VMo2S3Se3 (space group P3m1); rVV10+SOC; max. abs. orbital moment on a single atom: 0.013 Bohr magnetons
Nb4 S1 Se3 (space group P-6m2), at a pressure of 10 GPa; r2SCAN; calculated energy band gap: 0.0 eV
Cs1 I1 O3 (space group Pmn21); r2SCAN (remark: without LO-TO splitting); highest Γ-point phonon frequency: 797 cm-1
Ba3 Hf2 S4 Se4 Sr1 (space group P1); HSE06 (remark: doubtful: it includes the strain energy of another functional's geometry); mixing energy relative to Ba3SrHf2S8 and Ba3SrHf2Se8 in the C2 structure: -5.874 meV per atom
Cd3 Hg1 Te4 (space group R3m); PBEsol; lowest zone-center optical phonon frequency (negative if imaginary): 19.97 cm-1
Ni2CuGa (space group P4/mmm); PET-OMat-S (machine-learned potential) (remark: without LO-TO splitting); highest Γ-point phonon frequency: 267 cm-1
Al1 B7 N4 P4 (space group P3m1); PBEsol; lowest zone-center optical phonon frequency (negative if imaginary): 89.41 cm-1
Al3 V2 (space group C2/m), uniaxial strain ε = -2% along [001]; r2SCAN; lowest zone-center optical phonon frequency (negative if imaginary): 206.5 cm-1
Al1 As2 B3 P2 (space group P3m1); revTPSS (remark: doubtful: it includes the strain energy of another functional's geometry); heat of formation: 0.0 eV per atom
Ba2Sr2CuPdO4Se2 (space group I-4m2); HSE06; heat of formation: -1.8 eV per atom
GaAl2B2Sb5 (space group R3m); PET-OMat-S (machine-learned potential); heat of formation: 0.2 eV per atom
HP3-SiS2, [110]–[001] shear strain: +2.25%; PBEsol (remark: without LO-TO splitting); highest Γ-point phonon frequency: 541 cm-1; vs experiment: unstrained SiS2 (bulk chain structure of edge-sharing tetrahedra, Ibam): highest zone-centre phonon 630 cm⁻¹ (Raman)
Y2Sc2CAs2 (space group I4/mmm); rVV10; DOS within ~0.2 eV of E_F: 0.902 states/eV per atom
Sn7Se5Te2 (space group R-3m), +2.25% shear strain between [11-20] and [0001]; r2SCAN (remark: without LO-TO splitting); highest Γ-point phonon frequency: 153 cm-1
S1 Se1 Sn4 Te2 (space group Pm); r2SCAN+rVV10; lowest zone-center optical phonon frequency (negative if imaginary): 29.34 cm-1
N1 Nb1 O2 Sr1 (space group P4mm), [100]–[001] shear strain: +1.5%; PBEsol; static relative permittivity: 35